DFT results

1. CsAu (Pm-3m), +2.4% biaxial strain in the (110) plane, other dimensions held: WC (remark: doubtful) CBM effective mass 0.22 m_0
2. trigonal Cu1 S2 Sc1 (P3m1, trigonal), under uniaxial strain of +1.6% in the [0001] direction: B3LYP calculated E_gap 2.05 eV; vs experimental value: unstrained Cu1 S2 Sc1 (P3m1): band gap 2.05 eV (powder, diffuse reflection spectroscopy)